DFT results

At the HSE06 level, Zr$_{2}$YN$_{3}$ (space group No. 164) shows a theoretical band gap of 0.00 eV.
According to HISS, WNb$_{2}$Zr (space group No. 123) has a theoretical band gap of 0.00 eV.
According to GGA-PBEsol, ordered Ba$_{0.5}$Sr$_{0.5}$MoO$_{4}$ (space group No. 119) has a theoretical band gap of 3.89 eV. Experimentally, Ba0.5Sr0.5MoO4 (alloy, I41/a) has a band gap of 4.71 eV (nanostructure, UV-visible absorption).
According to HSE06, Al$_{2}$Ni$_{3}$PdTi$_{2}$ (space group No. 115) (+1.5% shear strain between [001] and [100]) has a theoretical band gap of 0.00 eV.
At the HSE06 level, ordered CdSe$_{0.5}$Te$_{0.5}$ (space group No. 156) shows a theoretical band gap of 1.05 eV.
According to rSCAN, CO$_{2}$ (space group No. 166) (at 3 GPa) has a theoretical band gap of 7.43 eV.
At the HSE06 level, PtCo$_{4}$ (space group No. 87) shows a theoretical band gap of 0.00 eV.
At the r2SCAN+SOC level, ZrTiZn10 (space group C2/m) shows a theoretical band gap of 0.00 eV.
According to MGGAC, AlSc$_{2}$N$_{3}$ (space group No. 47) has a theoretical band gap of 1.07 eV.
At the HLE17 level, Zn$_{2}$MgSSe$_{2}$ (space group No. 36) shows a theoretical band gap of 3.03 eV.
At the TM level, BeCN$_{2}$ (space group No. 119) (+4.5% biaxial strain in the (001) plane, other dimensions held) shows a theoretical band gap of 3.97 eV.
At the r2SCAN+D4 level, Hg$_{3}$As$_{2}$I$_{2}$ (space group No. 2) shows a theoretical band gap of 0.00 eV.
According to r²SCAN, CuBaTe$_{2}$ (space group No. 119) has a theoretical band gap of 0.00 eV.
According to HSE06, orthorhombic ZnGeN2 (space group Pna21) (+2.25% biaxial strain in the (001) plane, other dimensions held) has a theoretical band gap of 3.02 eV. In the lab, unstrained ZnGeN2 (Pna21) shows a band gap of 3.2 eV.
According to r²SCAN, Mo$_{6}$NbV (space group No. 123) has a theoretical band gap of 0.00 eV.
According to r2SCAN+D3(BJ), rock salt MgSe (+1.2% uniaxial strain along [001]) has a theoretical band gap of 2.43 eV. In the lab, unstrained MgSe (zinc blende, F-43m) shows a band gap of 4.05 eV (300 K).
According to r2SCAN50, cubic ZrCaO$_{3}$ has a theoretical band gap of 8.37 eV.
At the HSE06 level, Zn$_{3}$V (space group No. 221) shows a theoretical band gap of 0.00 eV.
At the evGW@r2SCAN level, chalcopyrite SnZnAs$_{2}$ (space group No. 122) (+0.5% biaxial strain in the (001) plane) shows a theoretical band gap of 0.61 eV. In experiments on unstrained SnZnAs2 (I-42d), the band gap is 0.7 eV.
At the HSE06 level, KTlPb2Br6 (space group R3) (on the lattice of KTlSn2Br6) shows a theoretical band gap of 3.34 eV.
According to HSE12, BiNaTe$_{2}$ (space group No. 166) has a theoretical band gap of 1.75 eV.
According to rev-vdW-DF2, Zn$_{2}$CaP (space group No. 8) (on the lattice of CaAu2P) has a theoretical band gap of 0.00 eV.
According to r2SCAN0, ScNbO4 (space group I41/amd) (on the lattice of ScVO4) has a theoretical band gap of 6.39 eV. Experimentally, unstrained ScNbO4 (monoclinic wolframite-type, P2/c) has a band gap of 4.8 eV (powder, UV-vis diffuse reflectance).
According to DSH, Fr2NbSeI5 (space group I4mm) has a theoretical band gap of 2.34 eV.